Nb<sub>12</sub>Sb<sub>7</sub>Te<sub>21</sub> (space group R3m) by r²SCAN+rVV10 => density 8.04 g/cm³, energy above competing phases 11 meV/atom, cohesive energy 4.32 eV/atom, states at Fermi level 0.16 per eV per atom
Pb<sub>2</sub>HgCrO<sub>6</sub> (space group P-1) by r²SCAN+rVV10 => volume 16 Å³ per atom [experiment: volume 16.56 Å³/atom (293 K, diffraction)]
CsNi<sub>8</sub>Cu<sub>12</sub>Te<sub>4</sub> (space group P4/mmm) by r²SCAN+rVV10 => mean surface energy of the equilibrium shape 0.63 J/m², share of the equilibrium shape on its main form of face 65 %, flatness of the equilibrium shape 3.61, elongation of the equilibrium shape 1, sphericity of the equilibrium shape 0.70, formation energy of a 5 nm particle 0.017 eV per atom
monazite NdVO<sub>4</sub> by HSE06 hybrid DFT (remark: 4f levels left out) => calculated least direct gap 5.16 eV, calculated band gap with spin-orbit coupling 5.07 eV [experiment: band gap 3.26 eV (monazite, single crystal, 298 K, metastable, recovered after decompression, optical absorption), optical gap 3.26 eV (monazite, 298 K, metastable phase recovered after pressure release, UV-vis absorption)]
rhombohedral BiAlO3 (space group R3c), (11-20) surface, slab: large by the study of adsorption in HSE06 (starting from r²SCAN's structures) => adsorption energy of OH by HSE06 1.46 eV
Cd<sub>6</sub>ZnSb<sub>2</sub>Te<sub>4</sub>(10-3) surface (space group P2<sub>1</sub>/c) by r²SCAN+rVV10 => surface energy 0.6 J/m²
CoZrSe (space group P4/nmm), NM calculation by r²SCAN+rVV10 => formation energy -0.6 eV per atom
K<sub>2</sub>InCr<sub>2</sub>HfSe<sub>8</sub>(001) surface (space group C2/m), slab: large by r2SCAN meta-GGA => adsorption energy of O by r2SCAN 1.54 eV, adsorption energy of H2O by r2SCAN -0.73 eV, adsorption energy of O less that of H2O by r2SCAN 2.27 eV
InAl<sub>4</sub>N<sub>5</sub> (space group Cc) by HSE06 hybrid DFT => volume 11 Å³ per atom
MgVPt<sub>6</sub> (space group Fm-3m) by r2SCAN meta-GGA => mean surface energy of the equilibrium shape 1.98 J/m², share of the equilibrium shape on its main form of face 58 %, flatness of the equilibrium shape 1, elongation of the equilibrium shape 1, sphericity of the equilibrium shape 0.94, formation energy of a 5 nm particle -0.366 eV per atom
Cs<sub>5</sub>As<sub>3</sub>O<sub>10</sub> (space group C2/c) by HSE06 hybrid DFT => calculated band gap 5.3 eV
Sr<sub>2</sub>GaCrO<sub>6</sub> (space group Fm-3m), element: O by r²SCAN+U => energy of a vacancy of O in a face 1.66 eV
Pt<sub>3</sub>Tl<sub>2</sub> (space group P6<sub>3</sub>/mmc), face: (0 0 1) by a learned potential, on slabs that it relaxed and DFT didn't => mean surface energy of the equilibrium shape, from slabs that a learned potential relaxed and DFT didn't 0.79 J/m², share of the equilibrium shape on its main form of face, from slabs that a learned potential relaxed and DFT didn't 46 %, flatness of the equilibrium shape, from slabs that a learned potential relaxed and DFT didn't 1.23, elongation of the equilibrium shape, from slabs that a learned potential relaxed and DFT didn't 1, sphericity of the equilibrium shape, from slabs that a learned potential relaxed and DFT didn't 0.93, share of the equilibrium shape on {001}, from slabs that a learned potential relaxed and DFT didn't 16 %
MoNiP<sub>6</sub> (space group C2/m) by r2SCAN meta-GGA (remark: the magnetic order is undecided) => net magnetic moment 0.2 μB per atom
IrO<sub>3</sub> (space group Im-3) by r2SCAN meta-GGA => volume 12 Å³ per atom
SrBi6O4(PO4)4 (space group P-1), (001) surface by r2SCAN meta-GGA => surface energy 0.6 J/m²
HfFe<sub>7</sub>Co<sub>16</sub>Sn<sub>7</sub>P (space group F-43m) by r2SCAN meta-GGA => density 9.32 g/cm³, energy above competing phases 104 meV/atom, cohesive energy 4.50 eV/atom, states at Fermi level 0.18 per eV per atom
CdIn31P31Te (space group R3m) by r²SCAN+rVV10 => density 4.80 g/cm³, energy above competing phases 13 meV/atom, cohesive energy 3.40 eV/atom
VRu<sub>2</sub>Ir (space group Cmcm) by r2SCAN meta-GGA => density 13.63 g/cm³, energy above competing phases 13 meV/atom, cohesive energy 6.40 eV/atom, states at Fermi level 0.86 per eV per atom
CaNi2Zn3 (space group P6/mmm) by r2SCAN meta-GGA => formation energy -0.3 eV per atom
Pr3NiTe (space group P21/m) by r²SCAN+rVV10 (remark: another defect is cheaper) => energy of the cheapest swap of two unlike atoms 1.63 eV
SrZrTiO<sub>5</sub> (space group C2/c) by r2SCAN meta-GGA => volume 15 Å³ per atom
cinnabar-type HgSe by r²SCAN+rVV10 => volume 26 Å³ per atom [experiment: HgSe (F-43m): volume 27.98 Å³/atom (diffraction)]
Mg<sub>3</sub>Hf<sub>5</sub>O<sub>13</sub> (space group R-3) by r2SCAN meta-GGA => density 8.07 g/cm³, energy above competing phases 106 meV/atom, cohesive energy 6.98 eV/atom